Calculated properties

A (010) film of Sr3PdCu (about 8 Å thick (on the ordered crystal's own axes), with Ba for the outermost Sr) was studied in optB88-vdW, where its calculated bandgap equals 0.0 eV.

A (112̄0)-oriented surface of KAsSeO₆ (P312) (7.3 Å thick) was studied in HSE06, where its calculated bandgap equals 4.2 eV.

Within HISS, a (110)-oriented film of Ta₃W (thickness ~9 Å, Re replacing the outermost W atoms) is found to have a calculated bandgap of 0.0 eV.

Within HSE06, Cu₂SiS₃ (Cmc2₁) is found to have a calculated bandgap of 2.5 eV. Experiment gives Cu2SiS3 (Cc) a band gap of 2.56 eV (powder).

Within BEEF-vdW, a (100)-oriented surface of Mg₃SSe₂ (Immm) (9.5 Å thick) is found to have a calculated bandgap of 1.1 eV.

Within HSE06, a (100)-oriented surface of Ni₃Sn₂Sb (Cmcm) (17.7 Å thick) is found to have a calculated bandgap of 0.0 eV.

Within HSE06, NbW3Mo6 (P21/m) is found to have a calculated bandgap of 0.0 eV.

Within HSEsol, NiCu₂Sn₄ (C2/m) is found to have a calculated bandgap of 0.0 eV.

Within PBEsol, Ir₂Co (C2/m) is found to have a calculated bandgap of 0.0 eV.

Ti2Ru (I4/mmm) was studied in vdW-DF-cx, where its calculated bandgap equals 0.0 eV.

RbIO₂F₂ (Pca2₁) was studied in HSE06, where its calculated bandgap equals 6.0 eV.

Within HSE12s, a (100)-oriented surface of Sr₂ZnWO₆ (I4/m) (11.1 Å thick) is found to have a calculated bandgap of 4.2 eV.

Within HISS, a free-standing 2D crystal of Pt₃NiO₈ (R3̄m) (2 monolayers) is found to have a calculated bandgap of 2.6 eV.

Within AM05, a (100)-oriented surface of Sr₅CaZn₆ (Cmmm) (8.0 Å thick) is found to have a calculated bandgap of 0.0 eV.

A free-standing 2D crystal of TiSbSe₄ (C2/m) (layer count 1) was studied in rVV10, where its calculated bandgap equals 0.0 eV.

Within HSE06, BaZnSe₂ (P4₂/m) is found to have a calculated bandgap of 2.8 eV.

K₂AgVSe₄ (Fddd) was studied in HISS, where its calculated bandgap equals 2.2 eV.

CaZnGa₃ (I4mm) was studied in r²SCAN, where its calculated bandgap equals 0.0 eV.

Within r²SCAN, the (010) surface of W2RuSe4 (P-1) (13.2 Å film) is found to have a calculated bandgap of 0.7 eV.

A (100)-oriented surface of YInSe₃ (P2₁/m) (13.9 Å thick) was studied in HSE06, where its calculated bandgap equals 2.6 eV.

GaAlGe (F4̄3m) was studied in PBEsol, where its calculated bandgap equals 0.0 eV.

Within B3PW91, CuSiF₆ (P1̄) is found to have a calculated bandgap of 4.4 eV.

Within HSE06, Sr4Mg2BiP3 (Cm) is found to have a calculated bandgap of 1.2 eV.

A (001)-oriented surface of Nb₆Mo₅Ru (Immm) (20.3 Å thick) was studied in HISS, where its calculated bandgap equals 0.0 eV.

Within HSE06, K₂Au₄AsPSe₈ (P222) is found to have a calculated bandgap of 1.4 eV.

Within HSE12s, a (100)-oriented surface of PdAu₂Sn₆ (C2/m) (20.2 Å thick) is found to have a calculated bandgap of 0.0 eV.

Within PBEsol, a (0001)-oriented film of Ca (thickness ~13 Å, La replacing the outermost Ca atoms) is found to have a calculated bandgap of 0.0 eV.

A (311)-oriented film of IrSn₂ (thickness ~8 Å, Pb replacing the outermost Sn atoms) was studied in PBEsol, where its calculated bandgap equals 0.0 eV.

Within HISS, a (100)-oriented surface of MoNi₈ (I4/mmm) (3.7 Å thick) is found to have a calculated bandgap of 0.0 eV.

CsRbSn4Br10 (I422) was studied in N12-SX, where its calculated bandgap equals 3.3 eV.

A (110)-oriented surface of Nb₄Mn₅Al (P4/mmm) (4.3 Å thick) was studied in PBEsol+DMFT, where its calculated bandgap equals 0.0 eV.

Within HSE06, Hf₅Zn₃ (P4/mmm) is found to have a calculated bandgap of 0.0 eV.